{"compound": "indium sulfide (In3S4)", "space_group": "Cmmm, #65", "system": "ε_[010] = -2%, uniaxial", "method": "r2SCAN", "lattice constant a [Å]": 7.839, "lattice constant b [Å]": 10.45, "lattice constant c [Å]": 3.855, "density [g/cm³]": 4.973, "mean distance to the nearest neighbour [Å]": 2.617, "shortest distance from S to its first shell of neighbours [Å]": 2.616}
{"compound": "gallium aluminum sulfide (Ga7AlS8)", "space_group": "P3m1, #156", "system": "+2% biaxial strain in (0001), no Poisson relaxation", "method": "HSE06+D3", "electron effective mass [electron masses]": 0.65}
{"compound": "Ca5Se2I6", "space_group": "C2/m, #12", "method": "rev-vdW-DF2", "remark": "doubtful", "hole mass (harmonic mean over directions) [m_e]": 1.909}
{"compound": "fcc Ar", "space_group": "Fm-3m, #225", "system": "pressurized to 4 GPa", "method": "r²SCAN+rVV10", "remark": "doubtful", "hole mass (harmonic mean over directions) [m_e]": 1.537}
{"compound": "beryllium zinc sulfide (Be2Zn5S7)", "space_group": "R3m, #160", "system": "+3% biaxial strain in (0001), no Poisson relaxation", "method": "PBEsol", "electron effective mass [electron masses]": 0.22}
{"compound": "Li10SiP2Se12", "space_group": "P42mc", "method": "PBEsol", "volume [Å³ per atom]": 21.6}
{"compound": "intermetallic Cu4InAl", "space_group": "C2/m, #12", "method": "PBEsol", "mean distance from the In site to its 12 nearest neighbours [Å]": 2.770}
{"compound": "iron tantalum telluride (FeTaTe3)", "space_group": "P2_1/m, #11", "system": "alternating spin-up and spin-down (010) planes", "method": "HSE06+D3(BJ)", "largest spin moment on one atom [μB]": 2.932}
{"compound": "Sn4S5Se2Te", "space_group": "P3m1, #156", "system": "under uniaxial strain of -2.25% in the [11-20] direction, other dimensions fixed", "method": "r²SCAN+D3(BJ)", "density of states within about 0.4 eV of the Fermi level [states/eV per atom]": 0.141, "energy relative to the unstrained cell [meV/atom]": 4.822, "uniaxial stress, positive in tension [GPa]": -2.663}
{"compound": "tin lead oxide (Sn3PbO8)", "space_group": "Pm, #6", "method": "revTPSS", "volume [Å³ per atom]": 12.3}
{"compound": "thallium copper zirconium selenide (Tl2Cu2ZrSe4)", "space_group": "C2/m, #12", "method": "r2SCAN", "volume [Å³ per atom]": 23.6}
{"compound": "SbGaO2Se", "space_group": "P4mm, #99", "method": "r2SCAN", "remark": "doubtful", "hole mass (harmonic mean over directions) [m_e]": 0.707}
{"compound": "Si2H6Cl5SeTa", "space_group": "Cmc2_1, #36", "method": "PBEsol0+SOC", "calculated band gap [eV]": 4.25}
{"compound": "zircon GdVO4", "system": "+1.5% biaxial strain in (100), no Poisson relaxation", "method": "PBEsol", "electron effective mass [electron masses]": 1.06}
{"compound": "magnesium lanthanum telluride (MgLa2Te4)", "space_group": "R-3m, #166", "method": "optB88-vdW", "hole mass (harmonic mean over directions) [m_e]": 0.631}
{"compound": "TaOBr2I", "space_group": "C2/m, #12", "method": "HSE06+D3(BJ)", "calculated smallest direct gap [eV]": 2.415}
{"compound": "lanthanum iron cobalt carbide (LaFe2CoC)", "space_group": "P4/mmm, #123", "method": "HSE06", "remark": "doubtful: the cell isn't fully relaxed", "elastic constant C44 [GPa]": -88.99, "largest spin moment on one atom [μB]": 2.740}
{"compound": "manganese aluminum germanide (Mn6Al5Ge)", "space_group": "Cmmm, #65", "method": "PBEsol", "calculated band gap [eV]": 0.00}
{"compound": "sodium calcium thallium silicide (NaCaTlSi)", "space_group": "F-43m, #216", "method": "PBEsol", "longitudinal speed of sound in a polycrystal [km/s]": 3.658, "transverse speed of sound in a polycrystal [km/s]": 2.124, "elastic Debye temperature [K]": 243.3}
{"compound": "zirconium cobalt nickel germanide (ZrCo5NiGe6)", "space_group": "Cmm2, #35", "system": "-1% isotropic strain within the (010) plane", "method": "MACE-MPA-0 (machine-learned potential)", "energy relative to the unstrained cell [meV/atom]": 3.115, "mean in-plane stress, positive in tension [GPa]": -3.803}
{"compound": "HgGa4As4S", "space_group": "R3m, #160", "system": "+2.4% biaxial strain in (10-10), no Poisson relaxation", "method": "r2SCAN", "calculated smallest direct gap [eV]": 0.255}
{"compound": "intermetallic Zr2CoNi", "space_group": "Amm2, #38", "system": "ε_[001] = -3%, uniaxial", "method": "PBEsol", "density of states within about 0.2 eV of the Fermi level [states/eV per atom]": 0.791, "mean Fermi velocity [10⁵ m/s]": 3.222, "energy relative to the unstrained cell [meV/atom]": 2.996, "uniaxial stress, positive in tension [GPa]": -2.197}
{"compound": "yttrium iridium boride (Y2Ir6B)", "space_group": "Fm-3m, #225", "method": "PBEsol", "volume [Å³ per atom]": 15.0}
{"compound": "D022 VPt3", "space_group": "I4/mmm", "system": "+0.75% biaxial strain in the (100) plane", "method": "r2SCAN", "magnetic moment [μB per atom]": 0.27, "measured": "unstrained VPt3 (I4/mmm): saturation moment per atom 0.025 μB (4.2 K, high-field magnetization to 150 kOe)"}
{"compound": "MoWCoNi2Si4", "space_group": "C2", "system": "at 16 GPa", "method": "PET-MAD-S 1.6 (machine-learned potential)", "volume [Å³ per atom]": 12.9}
{"compound": "intermetallic Sc4Pd3Zn", "space_group": "P4/mmm, #123", "method": "MACE-MPA-0 (machine-learned potential)", "shear modulus (Hill average) [GPa]": 36.56, "Young's modulus (Hill average) [GPa]": 96.32, "elastic constant C11 [GPa]": 123.7, "elastic constant C12 [GPa]": 72.44, "elastic constant C13 [GPa]": 67.80, "elastic constant C33 [GPa]": 127.7}
{"compound": "hafnium telluride (HfTe5)", "space_group": "Cmcm, #63", "system": "under uniaxial strain of -4.5% in the [100] direction, other dimensions fixed", "method": "r²SCAN+D3(BJ)", "uniaxial stress, positive in tension [GPa]": -4.482}
{"compound": "Al7N3P3As", "space_group": "Imm2, #44", "method": "HSE06", "calculated band gap [eV]": 0.86}
{"compound": "In2HfBr2I4", "space_group": "C2/m, #12", "system": "+1.5% isotropic strain within the (100) plane", "method": "HSE12s", "calculated band gap [eV]": 2.78}
{"compound": "Zr4Si4Te2SeS", "space_group": "Ama2, #40", "method": "MACE-MPA-0 (machine-learned potential)", "remark": "doubtful: it relaxed to a cell whose proportions differ from the given one's by over 8%", "formation energy [eV per atom]": -0.96}
{"compound": "CIF3", "space_group": "Cmc2_1, #36", "method": "HSE06+D3", "remark": "doubtful: two programs disagree under rev-vdW-DF2", "lattice constant a [Å]": 8.088, "lattice constant b [Å]": 10.79, "lattice constant c [Å]": 4.922}
{"compound": "aluminum selenide (Al3Se2)", "space_group": "R-3m, #166", "method": "PBEsol", "formation energy [eV per atom]": -0.31}